Calculated properties

formula	symmetry	system	method	remark	result	lab value
SrMgCu<sub>2</sub>Ga<sub>2</sub>	P-3m1, no. 164	-	HSE06	-	DOS near E<sub>F</sub> (about ±0.2 eV) 0.334 states/eV per atom	-
1T-platinum disulfide	-	+3% equibiaxial strain in (10-10)	r2SCAN+D3(BJ)	-	volume 19 Å³/atom	unstrained PtS2 (P-3m1): volume 18.26 Å³/atom (diffraction)
spinel In<sub>5</sub>AgS<sub>8</sub>	-	-	HSE06	-	volume 23 Å³/atom	-
YSc<sub>3</sub>Al<sub>4</sub>Ge<sub>4</sub>	Cm, no. 8	-	rev-vdW-DF2	-	calculated E<sub>gap</sub> 0.0 eV	-
ScTlTe<sub>3</sub>	Cmc2<sub>1</sub>, no. 36	same cell size and shape as ScInTe<sub>3</sub>	HSE06+D3(BJ)	-	calculated E<sub>gap</sub> 0.3 eV	-
HfPtPdCu	I-4m2, no. 119	-	r2SCAN	-	product of resistivity and electron mean free path in the ab plane 18.92 10⁻¹⁶ Ω m²; ρλ along the c-axis 9.338 10⁻¹⁶ Ω m²	-
NiCoS<sub>2</sub>	P-4m2, no. 115	[100] axis strained uniaxially by +1.5%	HSE06	doubtful: the cells may be in different spin or electronic states, so their differences needn't come from the stated change	calculated E<sub>gap</sub> 0.4 eV	-
MgHg3S4	P3m1	-	r2SCAN	-	hole effective mass (harmonic mean over directions) 0.185 mₑ	-
ordered CdS<sub>0.25</sub>Se<sub>0.25</sub>Te<sub>0.5</sub>	R3m, no. 160	-0.5% equibiaxial strain in (0001)	LDA	-	strain energy per atom 0.387 meV/atom; average in-plane stress (σ<sub>xx</sub> + σ<sub>yy</sub>)/2 (tensile > 0) -0.419 GPa	-
Zr2CoGe	P21/m	-	AM05	-	DOS near E<sub>F</sub> (about ±0.2 eV) 0.978 states/eV per atom	-
MoFe<sub>8</sub>	I4/mmm, no. 139	-	PET-OMat-S (machine-learned potential)	-	isotropic shear modulus μ (Hill approximation) 80.18 GPa; polycrystalline Young's modulus (Hill) 208.1 GPa; second-order elastic constant C<sub>11</sub> 251.5 GPa; second-order elastic constant C<sub>12</sub> 121.3 GPa; second-order elastic constant C<sub>13</sub> 138.4 GPa; second-order elastic constant C<sub>33</sub> 244.9 GPa	-
ordered In<sub>0.25</sub>Ga<sub>0.75</sub>P<sub>0.5</sub>As<sub>0.5</sub>	P3m1, no. 156	at 2 gigapascals	PET-OMAD-S (machine-learned potential)	-	lowest zone-center optical phonon frequency (negative if imaginary) 41.82 cm-1	-
HfNbSi<sub>2</sub>C<sub>4</sub>	P3m1, no. 156	-	MACE-MPA-0 (machine-learned potential)	-	volume 13 Å³/atom	-
Pt2NiIn	P4/mmm	-	HSE06	-	calculated E<sub>gap</sub> 0.0 eV	-
RbNaCu2Se2	P-3m1	-	PET-OMat-S (machine-learned potential)	-	bulk modulus K 37 GPa	-
Zr<sub>3</sub>C<sub>2</sub>Si	P6<sub>3</sub>/mmc, no. 194	-	WC	-	formation energy from the elements -0.9 eV/atom	-
ScAlPAs	Cm, no. 8	-	r2SCAN	-	electron band mass 1.80 mₑ	-
Cs4Mg2SnSi	Amm2	-	r2SCAN	-	volume 45 Å³/atom	-
ZrSSe	P3m1, no. 156	-	rVV10	-	calculated E<sub>gap</sub> 0.2 eV	ZrSSe (P-3m1): band gap 1.46 eV (single crystal, n-type, approximate)
ordered Hf<sub>0.5</sub>Ti<sub>0.5</sub>Ga	P4/mmm, no. 123	-	PBEsol	-	phonon-limited basal-plane resistivity at 300 K 15.21 μΩ·cm; phonon-limited resistivity along the c axis at 300 K 33.15 μΩ·cm; electron-phonon coupling constant λ 0.479; electron MFP at 300 K 5.661 nm	-
Rb<sub>2</sub>AuAgSe<sub>2</sub>	C2/m, no. 12	-	PET-OMAD-S (machine-learned potential)	-	volume 35 Å³/atom	-
thortveitite-type Sc2Ge2O7	C2/m	-	MACE-MPA-0 (machine-learned potential)	-	volume 13 Å³/atom	-
Sr<sub>2</sub>InO<sub>3</sub>F	P4/nmm, no. 129	same cell size and shape as Ba<sub>2</sub>InO<sub>3</sub>F	HSE06	-	mean distance to the closest neighbouring atom 2.304 Å; average first-shell bond length around the Sr site 2.596 Å	-
ordered Mg<sub>0.25</sub>Cd<sub>0.5</sub>Hg<sub>0.25</sub>Se	I-42m, no. 121	-1.2% equibiaxial strain in (001)	r2SCAN	-	calculated E<sub>gap</sub> 1.1 eV	-
In2Ga3NAs4	R3m	+1% biaxial strain in the (0001) plane	r2SCAN	without LO-TO splitting	highest optical phonon frequency at Γ 580 cm-1	-
CaCdOTe	P6<sub>3</sub>mc, no. 186	-	DD-RSH-CAM	-	calculated E<sub>gap</sub> 1.8 eV	-
chalcopyrite Ga<sub>0.5</sub>Al<sub>0.5</sub>N	-	(100) biaxial strain, ε<sub>∥</sub> = +2.4%, ε<sub>⊥</sub> = 0	HSE06	-	calculated E<sub>gap</sub> 3.8 eV	-
CaCdZn5Se7	R3m	-	r2SCAN	-	volume 25 Å³/atom	-
Sc<sub>2</sub>CuGa	P4/mmm, no. 123	-	rev-vdW-DF2	-	DOS near E<sub>F</sub> (about ±0.2 eV) 0.922 states/eV per atom	-
ZrRuFeSn	F-43m, no. 216	[110] axis strained uniaxially by +2.4%	MACE-MPA-0 (machine-learned potential)	without LO-TO splitting	highest optical phonon frequency at Γ 200 cm-1	-
Ru<sub>3</sub>Pt<sub>2</sub>Ni	P4/mmm, no. 123	(100) biaxial strain, ε<sub>∥</sub> = +1.5%, ε<sub>⊥</sub> = 0	PBEsol	-	DOS near E<sub>F</sub> (about ±0.2 eV) 1.388 states/eV per atom; strain energy per atom 12.78 meV/atom; average in-plane stress (σ<sub>xx</sub> + σ<sub>yy</sub>)/2 (tensile > 0) 9.639 GPa	-
Fe4Ag5	I4/mmm	on the lattice of Fe4Pt5	v2-sregTM	-	net magnetic moment μ 1.2 μB per atom	-